roquesite (copper indium sulfide) by DFT-HSE06 => theoretical band-gap energy 1.22 eV [experiment: band gap = 1.55 eV (chalcopyrite)]
TaWSe4 (C2/m), atomically thin sheet, 1 layer by WC => theoretical band-gap energy 0.00 eV
Li6TeO6 (lithium orthotellurate) (R-3) by HSE06@PBE => theoretical band-gap energy 4.35 eV
In3GaP4 (Amm2) by DFT-HSE06 => theoretical band-gap energy 1.44 eV [experiment: In0.75Ga0.25P (P63mc): band gap = 1.6 eV (nanostructure, 10 K, photoluminescence assigned to band-to-band emission)]
Sc4InAl2GaN8 (P2/m) by r2SCAN0 => theoretical band-gap energy 3.02 eV
1T-hafnium disulfide, atomically thin sheet, 2 layers by DFT-PBEsol => theoretical band-gap energy 1.02 eV [experiment: bulk HfS2 (P-3m1): band gap = 1.96 eV]
monoclinic indium monoselenide (C2/m) by HSE06@PBE => theoretical band-gap energy 1.09 eV [experiment: InSe (rhombohedral, R3m): band gap = 1.32 eV (indirect)]
NaAlF4 (sodium tetrafluoroaluminate) (Cmcm) by PBEsol+D3 => theoretical band-gap energy 6.87 eV
Ti2TaNbCo12 (I4/mmm) by DFT-r2SCAN => theoretical band-gap energy 0.00 eV
In (indium), (100) thin film, about 8 Å thick, with Ag for the outermost In by DFT-PBEsol => theoretical band-gap energy 0.00 eV
Al5InAs6 (P31m) by DFT (LDA) => theoretical band-gap energy 1.35 eV
PdNiGe2 (Pmc21), (010) surface, 11.9 Å film by DFT-r2SCAN => theoretical band-gap energy 0.00 eV
WMoTe4 (Cm), atomically thin sheet, 1 layer by PBE+D3(BJ) => theoretical band-gap energy 1.16 eV
Hf3Ta2WN6 (P-6) by DFT-PBE => theoretical band-gap energy 0.00 eV
N-phase sodium niobate, (11-20) surface, 5.4 Å film by DFT (LDA) => theoretical band-gap energy 3.38 eV [experiment: bulk NaNbO3 (Pbcm): band gap = 3.4 eV (approximate typical value)]
Al5In3Ga4As12 (P1) by HSEsol => theoretical band-gap energy 1.28 eV